U3Ir3In3H2 (P-62m)
functional: DFT-r2SCAN
site magnetic moment (max.): 1.89 Bohr magnetons
μ_0M_s: 0.00 T
abs((N_↑ − N_↓)/(N_↑ + N_↓)) at E$_F$: 0.0 %
energy gain of the FM state over the most stable alternative spin configuration: -15.5 meV per magnetic atom

KLaTiTcO6 (P1)
functional: DFT-r2SCAN
average volume per atom: 12.1 Å3/atom

CaCN2 (R-3m)
functional: DFT-PBE
formation energy: -0.88 eV atom⁻¹
expt.: formation enthalpy = -83.8 kcal/mol (298 K)

GaInTe$_2$ (C2/m)
functional: r2SCANh
computed E$_g$^dir: 1.24 eV
D$_{calc}$: 5.29 g/cm3

Hf$_2$CaSrO$_6$ (I$\bar{4}$2m)
functional: DFT-r2SCAN
average volume per atom: 13.3 Å3/atom

InFeMgS$_4$ (Imma)
functional: DFT-r2SCAN
site magnetic moment (max.): 3.80 Bohr magnetons
μ_0M_s: 0.00 T
energy gain of the FM state over the most stable alternative spin configuration: -86 meV per magnetic atom

YCuW2O8 (P-1)
functional: DFT-HSE06
computed E$_g$^dir: 2.56 eV

SmSCl (Pmmn)
functional: vdW-DF-cx
D$_{calc}$: 4.39 g/cm3
signed distance to the hull of all other phases (positive above): 81 meV per atom

Ba$_2$EuB$_2$O$_6$ (Cm)
functional: DFT-r2SCAN
formation energy: -2.96 eV atom⁻¹

La5Sn3Br (P63/mcm)
functional: DFT-PBE
formation energy: -0.97 eV atom⁻¹

MnLu$_2$Se$_4$ spinel
functional: r2SCAN+rVV10
site magnetic moment (max.): 4.33 Bohr magnetons
μ_0M_s: 0.00 T
energy gain of the FM state over the most stable alternative spin configuration: -5 meV per magnetic atom

TlI (P6$_3$/mmc)
functional: r2SCAN+rVV10
D$_{calc}$: 5.24 g/cm3
signed distance to the hull of all other phases (positive above): 134 meV per atom
E$_{coh}$ per atom: 2.49 eV atom⁻¹
expt.: TlI (Cmcm): cohesive energy = 425 kJ/mol (heats of formation); TlI (phase not stated): density = 7.1 g/cm³ (one of two forms listed, form not named)

Be$_2$Cu$_2$MnZr (Cmmm)
functional: DFT-r2SCAN
net magnetic moment μ: 0.00 Bohr magnetons per atom

cubic VSrO$_3$ (Pm$\bar{3}$m)
functional: DFT-r2SCAN
shear modulus: 114 GPa
elastic modulus (E): 287 GPa
expt.: shear modulus = 90 GPa, Young's modulus = 224 GPa

BeSe (P4/nmm)
functional: rev-vdW-DF2
net magnetic moment μ: 0.00 Bohr magnetons per atom

CaO (P6$_3$/mmc)
functional: DFT-r2SCAN
D$_{calc}$: 2.85 g/cm3
signed distance to the hull of all other phases (positive above): 100 meV per atom
expt.: CaO (Fm-3m): density = 3.35 g/cm³ (theoretical density)

CuAgTl$_2$F$_6$ (Fm$\bar{3}$m)
functional: HSE06+D3
computed bandgap: 2.00 eV

POF$_3$ (Pnma)
functional: r2SCAN+D4
formation energy: -2.63 eV atom⁻¹

FeCa$_4$O$_5$ (R$\bar{3}$m)
functional: r2SCAN+U+rVV10
remark: the magnetic order is undecided
site magnetic moment (max.): 3.55 Bohr magnetons
μ_0M_s: 0.36 T
energy gain of the FM state over the most stable alternative spin configuration: 0.0 meV per magnetic atom

Rh$_3$MgH (Pm$\bar{3}$m), element: H
functional: DFT-r2SCAN
computed electronic band gap of the fully H-deintercalated structure: 0.00 eV

Tl2NiVCl6 (Fm-3m)
functional: DFT-HSE06
computed E$_g$^dir: 3.32 eV

Mo$_2$AlCsO$_8$ (P$\bar{3}$m1)
functional: DFT-HSE06
computed E$_g$^dir: 5.59 eV
D$_{calc}$: 3.56 g/cm3
signed distance to the hull of all other phases (positive above): -29 meV per atom

In$_3$Mn$_2$Li$_3$O$_8$ (R3m)
functional: r2SCAN+U
site magnetic moment (max.): 3.96 Bohr magnetons
μ_0M_s: 0.00 T
energy gain of the FM state over the most stable alternative spin configuration: -186 meV per magnetic atom

InNi$_4$Lu (F$\bar{4}$3m)
functional: DFT-r2SCAN
D$_{calc}$: 10.51 g/cm3
signed distance to the hull of all other phases (positive above): -35 meV per atom
E$_{coh}$ per atom: 4.61 eV atom⁻¹
density of states at the Fermi level: 0.77 per eV per atom